First-principles data

Compound	Space group	Functional	Remark	Debye temperature [K]	observed
ε-iron monosilicide	P2₁3	HSEsol	-	684	Debye temperature = 680 K (B20, from elastic constants)
indium monoarsenide (InAs)	-	PBE0	-	256	Debye temperature = 251 K (cubic)
cubic ytterbium hexaboride (YbB₆)	Pm-3m	r2SCAN0	-	648	Debye temperature = 274 K
hexagonal SmPd₂Al₃	P6/mmm	r2SCAN0	-	413	-
alunite (KAl₃(SO₄)₂(OH)₆)	-	r2SCAN0	-	678	-
211 MAX phase vanadium aluminium carbide	-	PBE0	-	786	Debye temperature = 658 K (211 MAX phase, calorimetric)
orthorhombic zinc monoantimonide	-	PBE0	-	267	Debye temperature = 225 K (orthorhombic, 80 K)
tetragonal LaCoGe₃	I4mm	HSE06	-	368	-
chalcopyrite silver gallium disulfide	-	r2SCAN0	-	260	Debye temperature = 255 K (T -> 0 K)
orthorhombic molybdenum boron carbide (Mo₂BC)	Cmcm	HSEsol	-	767	Debye temperature = 529 K (complex orthorhombic, calorimetric, nominal composition)
AlB2-type chromium diboride	P6/mmm	B3LYP	-	1003	Debye temperature = 726 K
fluorite-type lutetium dihydride	-	HSE06+D3	-	407	Debye temperature = 361 K
zinc-blende GaAs	F-43m	r2SCAN0	-	365	Debye temperature = 344 K (0 K)
rhombohedral YbFe₂O₄	R-3m	HSE06+D3	D3 may have made this false; near a switch in D3	429	-
rutile CrO2	P42/mnm	r2SCAN0	-	853	-
Heusler LiPd₂Ge	Fm-3m	HSE06	-	294	Debye temperature = 244 K (from the heat capacity's T³ term, on a polycrystal)